{"compound": "Fe₅SiB₂", "space_group": "I4/mcm", "method": "r²SCAN", "plasma frequency ωp [eV]": 3.89, "Fermi velocity vF (rms) [×10⁵ m/s]": 3.35, "ρ0λ product [×10⁻¹⁶ Ω m²]": 13.0, "lowest Drude plasma frequency [eV]": 3.81, "maximum plasma energy ħω_p [eV]": 4.04, "electrical resistivity times electron mean free path (ρ·λ) for transport along the best axis [×10⁻¹⁶ Ω m²]": 11.4}
{"compound": "Ba₂LaCu₂NbO₈", "space_group": "I4/mcm", "method": "r2SCAN shifted to the HSE06 gap", "refractive index n (λ → ∞)": 2.26, "clamped-ion dielectric permittivity ε(∞)": 5.13, "n at 589 nm": 2.41, "optical anisotropy Δn in the long-wavelength limit": 0.259, "Δn(589 nm)": 0.379, "direct optical absorption onset E_onset at 1 μm⁻¹ [eV]": 3.10}
{"compound": "CeMo₂SbO₉", "space_group": "C2/c", "method": "r2SCAN+U", "bulk modulus B [GPa]": 44}
{"compound": "Ti₄IrGa", "space_group": "C2/m", "method": "r²SCAN", "Ti 3d electron count per atom (filled states)": 2.9, "occupied Ti 3d band center relative to the Fermi level [eV]": -1.61, "Ir 5d electron count per atom (filled states)": 7.9, "occupied Ir 5d band center relative to the Fermi level [eV]": -3.65, "Ga 4s electron count per atom (filled states)": 1.2, "occupied Ga 4s band center relative to the Fermi level [eV]": -7.03}
{"compound": "CsBaVF₆", "space_group": "Imma", "method": "r2SCAN+U", "E_form [eV per atom]": -3.5}
{"compound": "qtz-C₈H₄F₆N₄Zn", "method": "r2SCAN+rVV10", "me* [mₑ]": 13.00}
{"compound": "C₄H₆HgN₈", "space_group": "I4₁/a", "method": "r2SCAN+rVV10 shifted to the HSE06 gap", "refractive index n (λ → ∞)": 1.72, "clamped-ion dielectric permittivity ε(∞)": 2.96, "n at 589 nm": 1.75, "optical anisotropy Δn in the long-wavelength limit": 0.030, "Δn(589 nm)": 0.033, "Abbe's number": 42}
{"compound": "Y₃Ni₂Pd", "space_group": "P4/mmm", "method": "r²SCAN", "elastic stiffness C11 [GPa]": 151, "elastic stiffness C12 [GPa]": 60.2, "elastic stiffness C13 [GPa]": 63.0, "elastic stiffness C33 [GPa]": 152, "elastic stiffness C44 [GPa]": 32.5, "elastic stiffness C66 [GPa]": 32.4}
{"compound": "NiRhIr₂", "space_group": "I-4m2", "method": "r²SCAN", "L*": 90, "a* coordinate in CIELAB color space": -1, "CIELAB yellow-blue coordinate b*": 1, "C*ab": 1}
{"compound": "Cs2RbNbBr8", "space_group": "P2/m", "method": "r2SCAN+rVV10", "V/N [Å^3/atom]": 40}
{"compound": "Ti₂Ir₃Al", "space_group": "Cmmm", "method": "r²SCAN", "dNN(Ir–Al) [Å]": 2.63, "dNN(Ti–Ir) [Å]": 2.64}
{"compound": "Cu₃(CO₃)₂(OH)₂", "space_group": "P2₁/c", "method": "r2SCAN shifted to the HSE06 gap", "direct optical absorption onset E_onset at 1 μm⁻¹ [eV]": 3.99, "theoretical offset of the absorption onset above the band gap [eV]": 0.14, "direct optical absorption onset E_onset at 10 μm⁻¹ [eV]": 4.09, "α_dir(589 nm) [per μm]": 0.00, "ideal solar cell efficiency for a 0.5 μm thick absorber with direct absorption only [%]": 0.0}
{"compound": "YRhPt₂", "space_group": "P4/mmm", "method": "r²SCAN", "volume-specific absorption cross-section σ_abs/V of a small sphere in H₂O (400–700 nm) [μm²/μm³]": 14, "volume-specific absorption cross-section σ_abs/V of a small sphere in H₂O (700–1350 nm) [μm²/μm³]": 4.6}
{"compound": "thulium oxysulfide (Tm₂O₂S)", "space_group": "P-3m1", "method": "r²SCAN", "E_form [eV per atom]": -3.6}
{"compound": "RbK₂Al₃F₁₂", "space_group": "R-3m", "method": "r²SCAN", "E(VB) − E(VB−1) [eV]": 0.00}
{"compound": "HfSnS3", "space_group": "P21/m", "method": "r2SCAN+rVV10 shifted to the HSE06 gap", "theoretical offset of the absorption onset above the band gap [eV]": 0.60, "direct optical absorption onset E_onset at 10 μm⁻¹ [eV]": 2.31, "α_dir(589 nm) [per μm]": 3.5, "ideal solar cell efficiency for a 0.5 μm thick absorber with direct absorption only [%]": 19.9}
{"compound": "K₃Y(BO₃)₂", "space_group": "Pnnm", "method": "r²SCAN", "E(VB) − E(VB−1) [eV]": 0.00}
{"compound": "yttrium fluorocarbonate (Y(CO₃)F)", "space_group": "P-62m", "method": "r2SCAN shifted to the HSE06 gap", "ordinary refractive index at 589 nm": 1.71, "refractive index along the c axis at 589 nm": 1.80}
{"compound": "ZnBeTe2", "space_group": "Cm", "method": "r2SCAN+rVV10", "theoretical direct band gap with SOC [eV]": 1.98}
{"compound": "BaRuSb₂", "space_group": "Cmcm", "method": "r2SCAN+rVV10", "electronic DOS at the Fermi energy [per eV per atom]": 0.58}
{"compound": "Sc₂Mg₂PtAuZn₂", "space_group": "P-4m2", "method": "r²SCAN", "Sc 3d electron count per atom (filled states)": 2.2, "occupied Sc 3d band center relative to the Fermi level [eV]": -2.03, "Pt 5d electron count per atom (filled states)": 9.2, "occupied Pt 5d band center relative to the Fermi level [eV]": -3.50, "Au 5d electron count per atom (filled states)": 9.7, "occupied Au 5d band center relative to the Fermi level [eV]": -5.17}
{"compound": "Ti₅Si₃O", "space_group": "P6₃/mcm", "method": "r²SCAN", "Ti 3d electron count per atom (filled states)": 2.9, "occupied Ti 3d band center relative to the Fermi level [eV]": -2.08, "Si 3p electron count per atom (filled states)": 3.1, "occupied Si 3p band center relative to the Fermi level [eV]": -3.24, "O 2p electron count per atom (filled states)": 4.9, "occupied O 2p band center relative to the Fermi level [eV]": -6.73}
{"compound": "MnCo₅", "space_group": "P4/mmm", "method": "r2SCAN + spin-orbit coupling", "magneto-crystalline anisotropy energy density K_MCA [MJ/m³]": -0.88, "magneto-crystalline anisotropy energy E_MCA [meV per magnetic atom]": -0.062, "spin contribution to the magnetization [T]": 2.20}
{"compound": "RbNTeO3F4", "space_group": "P-1", "method": "r²SCAN", "V/N [Å^3/atom]": 16, "experiment": "RbNTeO3F4 (P1): volume = 16.37 Å³/atom (diffraction)"}